{"compound": "Ta3NbW2Ru2", "space_group": "Pmm2", "method": "r2SCAN meta-GGA", "remark": "doubtful: the average over energy may be far from the value at the Fermi level itself, and can even change the other way", "density of states within about 0.4 eV of the Fermi level [states/eV per atom]": 0.485}
{"compound": "6R-TaSe2", "space_group": "R3m", "method": "rVV10+SOC", "density of states within about 0.4 eV of the Fermi level [states/eV per atom]": 0.573}
{"compound": "WVS2Se2", "space_group": "P3m1", "system": "neutral Vac_S center (site 3 of 4), 36-atom cell", "method": "r²SCAN+D3(BJ)", "mean outward shift of the defect site's first shell of neighbours [Å]": 0.438, "largest shift of a host atom [Å]": 1.689}
{"compound": "Nb2WTiC4", "space_group": "R3m", "system": "neutral C vacancy (next to 6 Nb), 32-atom cell", "method": "DFT (PBEsol)", "density of states within about 0.4 eV of the Fermi level [states/eV per atom]": 0.364}
{"compound": "Cu10Sn5Te14I", "space_group": "P1", "method": "r2SCAN meta-GGA", "remark": "doubtful: the average over energy may be far from the value at the Fermi level itself, and can even change the other way", "density of states within about 0.4 eV of the Fermi level [states/eV per atom]": 0.247}
{"compound": "La2Sc2BiSb", "space_group": "I4mm", "method": "DFT (PBEsol)", "bulk modulus [GPa]": 65}
{"compound": "Sc4CoAl3", "space_group": "P4/mmm", "system": "Ir substituting for Co, 1 in 4", "method": "optPBE-vdW", "substitution energy [eV]": -1.47}
{"compound": "TiIrPt", "space_group": "P6_3/mmc", "method": "HSE06 hybrid DFT", "density of states within about 0.2 eV of the Fermi level [states/eV per atom]": 0.454}
{"compound": "HfZr2S6", "space_group": "R-3", "system": "Nb_Hf center, 1 in 4", "method": "rVV10", "remark": "doubtful", "substitution energy [eV]": 2.12}
{"compound": "ScVCr2O6", "space_group": "R3", "method": "r²SCAN+rVV10", "largest spin moment on one atom [μB]": 2.538}
{"compound": "ScPtIn2", "space_group": "Cmcm", "method": "OFR2", "computed band gap [eV]": 0.00}
{"compound": "IrCu3", "space_group": "P4/nmm", "method": "PET-OMat-S (machine-learned potential)", "formation energy [eV per atom]": 0.04}
{"compound": "Mn2ZrWO8", "space_group": "Cmmm", "system": "(100) surface, 9.7 Å film", "method": "r2SCAN meta-GGA", "remark": "not the ground state", "surface energy [J/m²]": 1.40}
{"compound": "Ba2NbO4", "space_group": "I4/mmm", "system": "(001) face, 19.8 Å film", "method": "PBEsol+DMFT", "largest lasting moment of a d shell in the paramagnet [μB]": 0.388, "largest instantaneous moment of a d shell [μB]": 1.475, "mass enhancement of the quasiparticles": 1.312}
{"compound": "Ti2TaMo6", "space_group": "C2/m", "system": "(100) face, 7.7 Å film", "method": "r2SCAN meta-GGA", "work function [eV]": 3.83}
{"compound": "CoPd2Al3", "space_group": "P4/mmm", "method": "WC", "density of states within about 0.4 eV of the Fermi level [states/eV per atom]": 0.416, "spin polarisation near the Fermi level [%]": 4.40, "largest spin moment on one atom [μB]": 0.475}
{"compound": "Mg4HfZrPb2", "space_group": "P4/mmm", "method": "PET-MAD-S 1.6 (machine-learned potential)", "volume [Å³ per atom]": 22.2}
{"compound": "NiAg2Al4", "space_group": "I4mm", "system": "(100) face, 5.7 Å film", "method": "PET-OMat-S (machine-learned potential)", "remark": "doubtful: the cells may differ in a second way, such as a distortion that only some of them made, so their differences needn't come from the stated change", "surface energy [J/m²]": 0.86}
{"compound": "Sr3HfFe2O9", "space_group": "P-3m1", "method": "HSE06 hybrid DFT", "largest spin moment on one atom [μB]": 3.685}
{"compound": "Ba4Zn3Ge", "space_group": "Pmm2", "system": "neutral Zn vacancy (site 1 of 3), 32-atom cell", "method": "r2SCAN meta-GGA", "density of states within about 0.4 eV of the Fermi level [states/eV per atom]": 0.871}
{"compound": "Cs2SnBrCl3I2", "space_group": "Fmm2", "method": "M06-SX", "hole mass (harmonic mean over directions) [m_e]": 1.051}
{"compound": "scheelite-type HoVO4", "method": "DFT (PBEsol)", "lattice constant a [Å]": 5.002, "lattice constant c [Å]": 11.08, "density [g/cm³]": 6.705, "mean distance to the nearest neighbour [Å]": 1.826, "shortest distance between two atoms [Å]": 1.724, "measured": "a = 5.021, c = 11.209 Å (powder, X-ray diffraction)"}
{"compound": "Ti2NbIn", "space_group": "P4/mmm", "system": "(110) face, 4.7 Å film", "method": "MS1", "density of states within about 0.2 eV of the Fermi level [states/eV per atom]": 1.393}
{"compound": "La2YNi2B2N3", "space_group": "I4/mmm", "method": "MACE-MPA-0 (machine-learned potential)", "volume [Å³ per atom]": 13.6}